First-principles data

When KNa2Au3AsP (R3m, No. 160) is calculated with r²SCAN, the volume is 23.8 Å³/atom. When LaY2Li2Ag (I4mm, No. 107) is calculated with r²SCAN, the volume is 26.1 Å³/atom. When Ca2Al2O5 (Ima2) is calculated with MACE-MPA-0+D3(BJ) (machine-learned potential), the volume is 11.4 Å³/atom. When CuAl4 (I4/mmm) is calculated with EAM (force field), the volume is 14.5 Å³/atom. When Ga2Al3BAs6 (Cm, No. 8) is calculated with MACE-MPA-0 (machine-learned potential), the volume is 21.9 Å³/atom. When TiGe2 (Pnma, No. 62) is calculated with r²SCAN, the volume is 16.4 Å³/atom. Experimentally, TiGe2 (Fddd) has a volume of 15.97 Å³/atom (diffraction). We ran PBEsol on BaYAg2 (P4/mmm, No. 123) and found that its volume is 26.9 Å³/atom. We ran PET-OMat-S (machine-learned potential) on RhCo (P4/mmm) and found that its volume is 12.3 Å³/atom. We ran MACE-MPA-0 (machine-learned potential) on CrAsSe (P2_13, No. 198) and found that its volume is 19.4 Å³/atom. We ran PBEsol on In3P2Sb (Pmm2) and found that its volume is 28.2 Å³/atom. We ran HSE06 on Ca4H3F5 (Pm, No. 6) and found that its volume is 12.3 Å³/atom. We ran HSE06 on MgAg2Cu (Fmmm, No. 69) and found that its volume is 16.5 Å³/atom. When RbBeF3 (P2_12_12_1, No. 19) is calculated with r²SCAN+D3(BJ), the volume is 15.6 Å³/atom. We ran HSE06+D3 on Bi4Sb2Se9 (P-1) and found that its volume is 28.6 Å³/atom. We ran PBEsol on HfPtGe (Pnma) and found that its volume is 16.5 Å³/atom. We ran r²SCAN on Ag2CdSiS4 (Pmn21) and found that its volume is 22.2 Å³/atom. When Co2Si (P6_3/mmc, No. 194) is calculated with PBEsol, the volume is 10.3 Å³/atom. When Co2Si (Pnma) is measured, the volume is 10.89 Å³/atom (diffraction). We ran SevenNet-l3i5 (machine-learned potential) on CsCd4PAs2 (P4/mmm, No. 123) and found that its volume is 27.9 Å³/atom. We ran r²SCAN on CaPb2SnS4 (P2/m, No. 10) and found that its volume is 25.4 Å³/atom. When ScZrP2 (P4/mmm) is calculated with PBEsol, the volume is 17.9 Å³/atom. When CaMo2O6 (C2/m) is calculated with PBEsol, the volume is 15.4 Å³/atom. When InGaAlTe3 (Cm, No. 8) is calculated with HSE06+D3, the volume is 32.9 Å³/atom. We ran PET-OMAD-S (machine-learned potential) on Ca2MgAu (P4/mmm) and found that its volume is 26.1 Å³/atom. We ran PET-OMAD-S (machine-learned potential) on Ta3Mo (I4/mmm, No. 139) and found that its volume is 17.0 Å³/atom. When NbCrTe5 (P2_1/m, No. 11) is calculated with PET-OMat-S (machine-learned potential), the volume is 28.2 Å³/atom. When Ba2CaAu (R3m, No. 160) is calculated with PET-MAD-S 1.6 (machine-learned potential), the volume is 47.3 Å³/atom. We ran PET-OMat-S (machine-learned potential) on Ba2IrCu (R3m, No. 160) and found that its volume is 36.0 Å³/atom. We ran MACE-MPA-0 (machine-learned potential) on Sr2NbO4 (I4/mmm, No. 139) and found that its volume is 15.0 Å³/atom. We ran r²SCAN on Ru2PtAl3 (Cmmm, No. 65) and found that its volume is 13.5 Å³/atom. We ran PBEsol on Ag4Zn4InGa3 (P3m1, No. 156) and found that its volume is 16.6 Å³/atom. When BaO (P4_2/mnm, No. 136) is calculated with PBEsol, the volume is 26.3 Å³/atom. When V4ZnC2S (P-6m2, No. 187) is calculated with PET-MAD-S 1.6 (machine-learned potential), the volume is 11.6 Å³/atom.